According to PET-OMat-S (machine-learned potential), hexagonal AlZnZr₄C₂ (No. 187) has a formation enthalpy of -0.64 eV/atom.
According to HSE03, tetragonal Mn₂SeTe (No. 115) (cell parameters taken from Zn₂SeTe) has a largest local magnetic moment (spin contribution) of 4.502 μ_B.
According to PBE, orthorhombic nickel germanide (No. 62) ((010) in-plane biaxial strain of +1.6%) has a longest Ni–X distance (X = first-shell neighbor) of 2.835 Å and a lattice strain Δd/d0 of the (010) planes of -2.103 %.
At the rigid-ion Morse (force field) level, zircon-type ZrSiO₄ ((001) in-plane biaxial strain of -1.5%) shows a strain energy per atom of 8.947 meV atom⁻¹ and an average in-plane stress (tensile positive) of -8.991 GPa.
According to LDA, hexagonal AgAu₂Si (No. 187) (pressurized to 0.5 GPa) has a lattice constant a of 3.796 Å, a c-axis lattice parameter of 17.39 Å, a theoretical density of 12.16 g/cm^3, an average nearest-neighbour interatomic distance of 2.598 Å and an average of the 6 shortest interatomic distances from the Si site of 2.586 Å.
At the PBE+U level, rhombohedral Co₃Ca₃B₄O₁₂ (No. 146) shows a formation enthalpy of -2.64 eV/atom.
According to PW91, CsCl-type PdMn has a net magnetic moment μ of 0.00 μB per atom.
At the HSE06 level, zincblende SiGe ((001) in-plane biaxial strain of -2.25%) shows a calculated Eg^dir of 2.714 eV.
Measurements on unstrained TlCl (Pm-3m) find a volume of 29.68 Å³/atom (diffraction). At the PET-OMAD-S (machine-learned potential) level, cubic TlCl (thallium chloride) (No. 225) (+2.25% [001] uniaxial strain) shows a V/N of 32.2 Å³/atom.
At the GW (G₀W₀@PBE) level, W4S5Se3 (Cm) (Cm order with 45% unlike pairs) shows a calculated VBM–CBM gap of 1.22 eV.
At the LDA level, orthorhombic InCuPI (No. 24) ((100) in-plane biaxial strain of -1.5%) shows a V/N of 25.5 Å³/atom.
At the LDA level, trigonal B₂NP (No. 156) (uniaxial strain ∥ [1-100]: +1%, transverse dimensions constant) shows a calculated VBM–CBM gap of 0.20 eV.
According to r2SCAN, bct Sn (I4/mmm) has an average DOS within approximately ±0.2 eV of the Fermi level of 0.500 states/eV per atom, a ⟨vF⟩ of 16.20 10⁵ m/s, a C11 of 58.68 GPa, a C12 of 48.97 GPa, a C13 of 49.96 GPa and a C33 of 45.88 GPa.
According to r2SCAN, monoclinic Zr₂HfGeO₈ (No. 8) has an average of the 6 shortest interatomic distances from the Ge site of 1.938 Å.
At the PBEsol level, CdCoO3 (P4/mmm) (at 4 GPa) shows a V/N of 10.0 Å³/atom.
At the PET-OMat-S (machine-learned potential) level, tetragonal VCuKN₂ (No. 115) shows a formation enthalpy of -0.29 eV/atom.
At the MACE-MPA-0 (machine-learned potential) level, RbLiO (P63/mmc) shows a min. optical phonon freq. at Γ (imag. as negative) of 60.45 cm⁻¹.
According to PBEsol, AgLiCl2 (R-3m) (+0.5% uniaxial strain along [0001]) has a lattice constant a of 3.717 Å, a c-axis lattice parameter of 18.57 Å, a theoretical density of 4.164 g/cm^3, an average nearest-neighbour interatomic distance of 2.611 Å, a d_min(Ag–first shell) of 2.721 Å and a longest Ag–X distance (X = first-shell neighbor) of 2.721 Å.
At the PBE0@PBE level, beta-germanium nitride ((0001) in-plane biaxial strain of +1%) shows a calculated Eg^dir of 3.757 eV.
According to r2SCAN, a 2D sheet of Mo₂W₂Se₃STe₄ (biaxially strained in plane by +1.5%) has an average nearest-neighbour interatomic distance of 2.566 Å, a thickness between the outermost atoms of 3.481 Å, a d_min(Te–first shell) of 2.715 Å and a longest Te–X distance (X = first-shell neighbor) of 2.728 Å.
According to PBEsol, rhombohedral Al₃InZn₂O₈ (No. 166) (pressurized to 12 GPa) has a V/N of 9.7 Å³/atom.
At the PBE level, orthorhombic VW₂Ti₃N₆ (No. 38) shows an average DOS within approximately ±0.4 eV of the Fermi level of 0.425 states/eV per atom.
At the PET-MAD-S 1.6 (machine-learned potential) level, tetragonal Pb₄SSe₃ (No. 123) (remark: doubtful: it includes the strain energy of another functional's geometry) shows an energy relative to the Pmm2 phase of 0.03 meV atom⁻¹.
According to HSEsol, Hf2ZrTiO8 (Cmmm) (+1.2% biaxial strain in the (010) plane) has a calculated Eg^dir of 4.168 eV.
According to PBE, tetragonal PbTiSr₂O₆ (No. 123) has a calculated VBM–CBM gap of 1.35 eV.
According to PET-OMAD-S (machine-learned potential), trigonal AuInSb₂ (No. 156) has a formation enthalpy of 0.12 eV/atom.
At the r2SCAN level, cubic InCoMnNb (No. 216) shows a DOS at EF of 0.063 states/eV per atom.
Measurements on WSSe (P3m1) find an optical gap of 1.89 eV (film, 1 layer, 4 K, reflectance contrast and photoluminescence). According to PBE+D3(BJ), 2H-WSSe (No. 186) (+4.5% shear, axes [1-100] and [11-20]) has a calculated VBM–CBM gap of 0.80 eV.
At the PBE level, cubic TiBr₂ (titanium dibromide) (No. 225) shows a largest local magnetic moment (spin contribution) of 1.634 μ_B.
At the PBE level, rhombohedral Hg₂SSe (No. 166) shows a V/N of 23.2 Å³/atom.
At the RPBE level, MgCoTi2O6 (R3) (+3.6% uniaxial strain along [1-100], other dimensions held) shows a largest local magnetic moment (spin contribution) of 2.599 μ_B.
According to PBEsol, orthorhombic GaInPSb (No. 25) ((010)-plane biaxial strain: +1.6%, cell clamped out of plane) has an average nearest-neighbour interatomic distance of 2.547 Å, a d_min(Sb–first shell) of 2.639 Å and a longest Sb–X distance (X = first-shell neighbor) of 2.791 Å.